Compound	Symmetry	Case	observed	Method	Remark	Result
Mg3 Se7 Zn4	R3	-	-	GGA-PBEsol	-	elastic Debye temperature 254.4 K
Co1 Hf1 Zn1	Cmcm	uniaxial strain ε = +0.75% along [100]	-	r²SCAN	-	density of states within about 0.2 eV of the Fermi level 0.490 states/eV per atom; energy relative to the unstrained cell 0.376 meV/atom; uniaxial stress, positive in tension 1.171 GPa
Be2 Cd1 S5 Zn2	R3m	at 4 gigapascals	-	HSE	-	calculated smallest direct gap 3.309 eV
Ag2 In2 S1 Se1 Te2	P1	-	-	GGA-PBEsol	-	volume 29.0 Å³ per atom
M'-YTaO4	P2/c	(100) biaxial strain, ε = -2%	unstrained YTaO4 (M' (modified monoclinic), P2/c): highest zone-centre phonon 818 cm⁻¹ (powder, Raman-active modes only, Raman spectroscopy)	GGA-PBEsol	without LO-TO splitting	highest zone-center phonon frequency 805 cm⁻¹
Ca4 Se5 Sn2 Te1	C2/m	-	-	GGA-PBEsol	doubtful: it relaxed to a cell whose proportions differ from the given one's by over 8%	formation energy -1.41 eV per atom
Mg2CdZnTe4	P-42m	-	-	r²SCAN	-	volume 32.8 Å³ per atom
I1 Mn1 O2 Sb1	P2_1/m	-	-	HSE	not the ground state	hole mass (harmonic mean over directions) 0.893 m_e; shear modulus (Hill average) 15.90 GPa; Young's modulus (Hill average) 40.76 GPa; largest spin moment on one atom 4.357 μB; Poisson's ratio (Hill average) 0.282; longitudinal speed of sound in a polycrystal 3.199 km/s
Br2 I1 Tl3	Immm	-	-	HSE	-	calculated band gap 2.72 eV
GaSb-I	-	(111) biaxial strain, ε = +1.6%	unstrained GaSb (zinc blende, F-43m): highest zone-centre phonon 225.6 cm⁻¹ (Raman scattering)	GGA-PBEsol	without LO-TO splitting	highest zone-center phonon frequency 217 cm⁻¹
PbSnSSe	R3m	-	-	PBE0-1/3	-	volume 26.9 Å³ per atom
MgPd2Ag3	P6/mmm	-	-	GGA-PBEsol	-	volume 18.1 Å³ per atom
Ni5 Pd1	Cmmm	-	-	r²SCAN	-	density of states within about 0.2 eV of the Fermi level 1.252 states/eV per atom; spin polarisation near the Fermi level -76.76 %; largest spin moment on one atom 0.841 μB
wurtzite ZnO	-	uniaxial strain ε = -1% along [11-20]	unstrained ZnO (P63mc): volume 11.90 Å³/atom (298 K, diffraction)	GGA-PBEsol	-	volume 11.7 Å³ per atom
ZnLa2VO6	R-3	-	-	PBEsol+U	-	net magnetic moment 0.10 μB per atom
Cu1 La1 Mg1 P2	P3m1	-	-	GGA-PBEsol	without LO-TO splitting	highest zone-center phonon frequency 376 cm⁻¹
Al2 In1 P2 Sb1	Imm2	in the InAl2P2As lattice	-	PBE0-1/3	-	calculated smallest direct gap 1.932 eV
Y2C	P-3m1	-	Y2C (R-3m): volume 22.71 Å³/atom (diffraction)	GGA-PBEsol	-	volume 22.5 Å³ per atom
TiNBr	R-3m	-3% uniaxial strain along [11-20], other dimensions held	-	HSE06+D3(BJ)	-	calculated smallest direct gap 2.135 eV; energy relative to the unstrained cell 8.902 meV/atom; uniaxial stress, positive in tension -6.442 GPa
Ga1 Pt1 V6	Pm-3	-	-	r²SCAN	-	volume 13.6 Å³ per atom
isokite (CaMgPO4F)	-	-	-	r2SCAN+D4	-	calculated smallest direct gap 6.663 eV
Al2 Ga5 P3 Sb4	R3m	biaxially strained by +3% in the (0001) plane, cell otherwise fixed	-	r²SCAN	-	lowest optical phonon at the zone centre (negative if imaginary) 31.68 cm⁻¹
Pt2 Ta1	Immm	-	-	r2SCAN+SOC	-	density of states within about 0.2 eV of the Fermi level 0.512 states/eV per atom; mean Fermi velocity 5.976 10⁵ m/s
WO3	Pbcn	-1% uniaxial strain along [100]	unstrained WO3 (rhombic, Pbcn): density 7.16 g/cm³	HSE	-	lattice constant a 7.493 Å; lattice constant b 7.769 Å; lattice constant c 7.618 Å; density 6.945 g/cm³; mean distance to the nearest neighbour 1.775 Å; shortest distance from W to its first shell of neighbours 1.751 Å